DFT results

With DFT (PBEsol), we obtain for hexagonal yttrium orthoscandate (YScO<sub>3</sub>) [P6<sub>3</sub>/mmc] a shear modulus (Hill average) of 72.81 GPa, a Young's modulus (Hill average) of 190.2 GPa, an energy relative to the R-3 structure of -22.44 meV/atom, a Poisson's ratio (Hill average) of 0.306 and a longitudinal speed of sound in a polycrystal of 7.570 km/s.
With r2SCAN meta-GGA, we obtain for monoclinic MnSbO<sub>3</sub> [C2/c] (alternating spin-up and spin-down (100) planes) a largest spin moment on one atom of 3.658 μB.
Experiment gives unstrained InSb (F-43m) a volume of 33.98 Å³/atom (diffraction). Calculations on zinc-blende InSb [F-43m] (+1.2% uniaxial strain along [111]) with DFT (PBEsol) yield a volume of 34.9 Å³ per atom.
With PET-MAD-S 1.6 (machine-learned potential), we obtain for monoclinic CuGaW<sub>2</sub>O<sub>8</sub> [C2/c] (+1% (100) biaxial strain) an energy relative to the unstrained cell of 1.685 meV/atom and a mean in-plane stress, positive in tension of 2.463 GPa.
Calculations on β-cristobalite silicon dioxide [I-42d] (+1.5% (001) biaxial strain) with non-SCC DFTB (tight binding) yield an energy relative to the unstrained cell of 0.780 meV/atom and a mean in-plane stress, positive in tension of 0.596 GPa.
Calculations on Ga3InO6 [Cm] with RPBE yield a volume of 12.8 Å³ per atom.
Experiment gives unstrained AlN (P63mc) a band gap of 6.0 eV (direct). With GW (G0W0 from PBE), we obtain for w-aluminium nitride (+1% equibiaxial strain in (0001), other strain components zero) a calculated smallest direct gap of 5.394 eV.
Calculations on trigonal ordered In<sub>0.5</sub>Ga<sub>0.5</sub>As [P3m1] with PET-MAD-S 1.6+D3(BJ) (machine-learned potential) yield a formation energy of -0.37 eV per atom.
With SevenNet-l3i5 (machine-learned potential), we obtain for tetragonal Mg<sub>2</sub>Bi [I4/mmm] a lowest optical phonon at the zone centre (negative if imaginary) of 52.24 cm⁻¹.
Calculations on monoclinic CaZn<sub>3</sub>O<sub>4</sub> [C2/m] with rigid-ion Morse (force field) yield a volume of 10.3 Å³ per atom.
Calculations on CoPtGeSi [Pmn21] with SevenNet-0 (machine-learned potential) yield a volume of 14.2 Å³ per atom.
Calculations on Zr2SbN2 [I4/mmm] (at 2 GPa) with PET-OMat-S (machine-learned potential) (remark: without LO-TO splitting) yield a highest zone-center phonon of 670 cm⁻¹.
Calculations on orthorhombic TaNb<sub>2</sub>C<sub>3</sub> [Immm] (lattice parameters set to TaNb<sub>2</sub>N<sub>3</sub> values) with DFT-LDA yield a density of states within about 0.2 eV of the Fermi level of 0.309 states/eV per atom.
With r2SCAN meta-GGA, we obtain for Cs4SnS4 [P-43m] (remark: doubtful: it includes the strain energy of another functional's geometry) a formation energy of -1.20 eV per atom.
Calculations on monoclinic FeCo<sub>2</sub> [C2/m] (uniaxial strain ∥ [001]: -0.75%) with DFT (PBEsol) yield a longest distance from Co to its first shell of neighbours of 2.510 Å and a mean transverse strain of 0.217 %.
Calculations on rhombohedral AlBN<sub>2</sub> [R3m] (at p = 5 GPa) with DFT (PBEsol) yield a lattice constant a of 2.827 Å, a lattice constant c of 13.94 Å, a density of 3.398 g/cm³, a mean distance to the nearest neighbour of 1.633 Å, a shortest distance from N to its first shell of neighbours of 1.513 Å and a longest distance from N to its first shell of neighbours of 1.869 Å.
Calculations on tetragonal ordered Si<sub>0.5</sub>Ge<sub>0.25</sub>Sn<sub>0.25</sub> [P-4m2] with r2SCAN meta-GGA yield a lowest optical phonon at the zone centre (negative if imaginary) of 86.10 cm⁻¹.
Calculations on W2Mo3 [C2/m] (+1% uniaxial strain along [001]) with r2SCAN meta-GGA yield a density of states within about 0.2 eV of the Fermi level of 0.506 states/eV per atom, an energy relative to the unstrained cell of 1.479 meV/atom and a uniaxial stress, positive in tension of 3.084 GPa.
With DFT (PBE), we obtain for orthorhombic MnFePtNi [Pmmm] (uniaxial strain ∥ [100]: +3%) a density of states within about 0.2 eV of the Fermi level of 1.136 states/eV per atom, a spin polarisation near the Fermi level of -31.25 %, a largest spin moment on one atom of 3.291 μB, an energy relative to the unstrained cell of 5.239 meV/atom and a uniaxial stress, positive in tension of 4.433 GPa.
With r2SCAN meta-GGA, we obtain for cubic CuAl [Pm-3m] (lattice parameters set to NiAl values) a bulk modulus of 201 GPa.
Calculations on orthorhombic ZrMoSi<sub>4</sub> [Cmme] with PET-OMAD-S (machine-learned potential) (remark: without LO-TO splitting) yield a highest zone-center phonon of 359 cm⁻¹.
As measured, AgNbO3 (Pbcm) has a volume of 12.15 Å³/atom (292 K, diffraction). With DFT (PBE), we obtain for cubic perovskite silver niobium oxide a volume of 12.7 Å³ per atom.
Calculations on trigonal HfMo<sub>3</sub>N<sub>4</sub> [P-3m1] (-4.5% (0001) biaxial strain) with optB88-vdW yield a density of states within about 0.2 eV of the Fermi level of 0.348 states/eV per atom.
With vdW-DF2, we obtain for Zn3GeO4 [R3m] a volume of 13.6 Å³ per atom.